DFT results

DFT-LDA gives a 2D sheet of BiSbSTe₂ (remark: without LO-TO splitting) a top optical phonon of 225 cm⁻¹.
rigid-ion Morse (force field) gives ordered Zr₀.₂₅Ti₀.₇₅O₂ [Cmmm] (under +1.5% shear between [100] and [010]) (remark: without LO-TO splitting) a top optical phonon of 918 cm⁻¹.
MACE-MPA-0 (machine-learned potential) predicts that LaIn₆ [P4/nbm] (remark: without LO-TO splitting) has a top optical phonon of 169 cm⁻¹.
GGA-PBEsol gives Mg₆S₅Se [P3m1] (remark: without LO-TO splitting) a top optical phonon of 405 cm⁻¹.
DFT-LDA gives KHF₂ [I4/mcm] (-0.75% uniaxial strain parallel to [100]) (remark: without LO-TO splitting) a top optical phonon of 1758 cm⁻¹. As measured, unstrained KHF2 (I4/mcm) has a highest zone-centre phonon of 1450 cm⁻¹ (infrared absorption between 90 and 293 K).
MACE-MPA-0 (machine-learned potential) gives BaAl₂HfO₆ [P4/mmm] (remark: without LO-TO splitting) a top optical phonon of 842 cm⁻¹.
SevenNet-0 (machine-learned potential) gives Mg2HfSiO6 [R3] (remark: without LO-TO splitting) a top optical phonon of 691 cm⁻¹.
r²SCAN predicts that MgSiP₂ [P3m1] (at the lattice parameters of MgSiAs₂) (remark: without LO-TO splitting) has a top optical phonon of 517 cm⁻¹.
MACE-MPA-0 (machine-learned potential) predicts that VCoGe [P6₃/mmc] (remark: without LO-TO splitting) has a top optical phonon of 228 cm⁻¹.
MACE-MPA-0 (machine-learned potential) gives ScCdInO₄ [Imma] (remark: without LO-TO splitting) a top optical phonon of 579 cm⁻¹.
PET-OMAD-S (machine-learned potential) predicts that In₂Ga₃Al₃N₈ [Pm] (remark: without LO-TO splitting) has a top optical phonon of 734 cm⁻¹.
MACE-MPA-0 (machine-learned potential) predicts that TaZr2NbO8 [P-4m2] (remark: without LO-TO splitting) has a top optical phonon of 582 cm⁻¹.
PET-OMAD-S (machine-learned potential) gives Lu₂Sc₃N₅ [Immm] (remark: without LO-TO splitting) a top optical phonon of 611 cm⁻¹.
PET-MAD-S 1.6 (machine-learned potential) predicts that trigonal BaSi2 [P-3m1] (-1.5% biaxial strain in the (0001) plane) (remark: without LO-TO splitting) has a top optical phonon of 435 cm⁻¹. When BaSi2 (orthorhombic, Pnma) is measured, the highest zone-centre phonon is 486 cm⁻¹ (film, Raman microscopy).
r²SCAN gives a 2D sheet of ordered WSe₁.₅S₀.₅ (remark: without LO-TO splitting) a top optical phonon of 394 cm⁻¹.
GGA-PBE predicts that ordered Si₀.₅Ge₀.₅ [R3m] (+0.8% (0001) biaxial strain) (remark: without LO-TO splitting) has a top optical phonon of 443 cm⁻¹. Experimentally, Si0.5Ge0.5 (diamond-type random alloy, Fd-3m) has a highest zone-centre phonon of 490 cm⁻¹ (film, 300 K, Raman scattering).